First-principles data

| crystal | space group | system | functional | result | experimental value |
|---|---|---|---|---|---|
| NaLi3Hf2N4 | P3m1, no. 156 | - | DFT-r2SCAN | net spin moment 0.00 μB per atom | - |
| ZnNb35O36 | Pmmm, no. 47 | (001) slab | RPBE | N adsorption energy (RPBE) -2.10 eV | - |
| V7O8 | I-42m, no. 121 | - | DFT-r2SCAN | Wulff-averaged surface energy 1.36 J/m2; area fraction of the dominant facet family in the Wulff shape 53 %; Wulff shape flatness 1.03; Wulff shape elongation 1; formation energy ΔEf for a 5 nm crystallite -2.253 eV per atom | - |
| MgCo8CdB8 | P21/m | - | DFT-r2SCAN | cell volume per atom 8.9 A^3/atom | - |
| RbY3Hf2O9 | P21/m, no. 11 | - | DFT-PBEsol | bulk modulus B 128 GPa | - |
| Cs5LaBi4Te10 | C2/m, no. 12 | - | r2SCAN+rVV10 | ρ 5.93 g cm⁻³; E_hull (compound itself excluded from the hull) 3 meV/atom; cohesive energy of the solid 3.11 eV per atom | - |
| CaPbS2 | I41/amd, no. 141 | - | DFT-HSE06 | calculated bandgap 1.99 eV | - |
| zircon-type scandium vanadate | - | - | DFT-HSE06 | cell volume per atom 11.7 A^3/atom | volume 11.79 Å³/atom (296 K, diffraction) |